## GaCe₃ (#221), at 2 GPa
LDA results
unit-cell edge length a: 4.434 Å
density ρ: 9.335 g/cm^3
mean nearest-neighbour (NN) spacing: 3.135 Å
shortest center-to-vertex distance in the Ga coordination polyhedron: 3.135 Å
longest Ga bond length in the first coordination shell: 3.135 Å
relative volume change: -2.632 %

## cubic CsPbBr3 (Pm-3m)
PBEsol results
unit-cell edge length a: 5.883 Å
density ρ: 4.729 g/cm^3
mean nearest-neighbour (NN) spacing: 3.185 Å
expt.: a = 5.874 Å (cubic perovskite); CsPbBr3 (orthorhombic, Pnma): density 4.87 g/cm³ (300 K)

## NiTiP (#62)
PBE results
unit-cell edge length a: 6.059 Å
lattice parameter b: 3.568 Å
unit-cell parameter c: 6.929 Å

## BiFeO3 (P4mm), +0.8% biaxial strain in the (001) plane
rev-vdW-DF2 results
unit-cell edge length a: 3.744 Å
unit-cell parameter c: 4.700 Å
density ρ: 7.884 g/cm^3
mean nearest-neighbour (NN) spacing: 1.998 Å
shortest center-to-vertex distance in the Fe coordination polyhedron: 1.851 Å
longest Fe bond length in the first coordination shell: 1.977 Å
expt.: unstrained BiFeO3 (R3c): density 8.4 g/cm³

## CdMg₂ (#63), +0.8% uniaxial strain parallel to [010]
PBE results
unit-cell edge length a: 3.251 Å
lattice parameter b: 16.11 Å
unit-cell parameter c: 5.027 Å
density ρ: 4.064 g/cm^3
mean nearest-neighbour (NN) spacing: 3.095 Å
shortest center-to-vertex distance in the Mg coordination polyhedron: 3.086 Å

## MnBa₂SO₆ (#225)
PBE+U results
unit-cell edge length a: 7.954 Å

## SnO (Cmce)
r2SCAN+rVV10 results
unit-cell edge length a: 4.523 Å
lattice parameter b: 5.148 Å
unit-cell parameter c: 12.11 Å
density ρ: 6.348 g/cm^3
mean nearest-neighbour (NN) spacing: 2.142 Å
expt.: SnO (P4/nmm): density 6.4465 g/cm³ (273 K, specific gravity, calcined at 300 C)

## SrCaTiSnO6 (I-4)
PBE results
unit-cell edge length a: 5.580 Å
unit-cell parameter c: 8.069 Å
density ρ: 5.160 g/cm^3
mean nearest-neighbour (NN) spacing: 2.095 Å
shortest center-to-vertex distance in the Sr coordination polyhedron: 2.601 Å
longest Sr bond length in the first coordination shell: 3.093 Å

## rock-salt calcium sulfide (#225)
PBE results
unit-cell edge length a: 5.717 Å
density ρ: 2.564 g/cm^3
mean nearest-neighbour (NN) spacing: 2.859 Å
shortest center-to-vertex distance in the Ca coordination polyhedron: 2.859 Å
longest Ca bond length in the first coordination shell: 2.859 Å
expt.: a = 5.69 Å (cubic), density 2.59 g/cm³ (oldhamite, cubic)

## KHgSb (P63/mmc), -4.5% uniaxial strain along [1-100]
PBEsol results
unit-cell edge length a: 4.667 Å
unit-cell parameter c: 10.29 Å
density ρ: 5.991 g/cm^3
mean nearest-neighbour (NN) spacing: 3.040 Å
shortest center-to-vertex distance in the Sb coordination polyhedron: 2.731 Å
longest Sb bond length in the first coordination shell: 2.748 Å
expt.: unstrained KHgSb (P63/mmc): a = 4.78, c = 10.22 Å (powder diffraction)

## Mg4GeSiO8 (P3m1)
PBE results
unit-cell edge length a: 6.037 Å
unit-cell parameter c: 4.906 Å
density ρ: 3.495 g/cm^3
mean nearest-neighbour (NN) spacing: 1.822 Å

## Ge₂SiC (#25), at 5 GPa
PBEsol results
unit-cell edge length a: 3.494 Å
lattice parameter b: 3.534 Å
unit-cell parameter c: 15.41 Å
density ρ: 4.851 g/cm^3
mean nearest-neighbour (NN) spacing: 2.125 Å
shortest center-to-vertex distance in the Si coordination polyhedron: 2.274 Å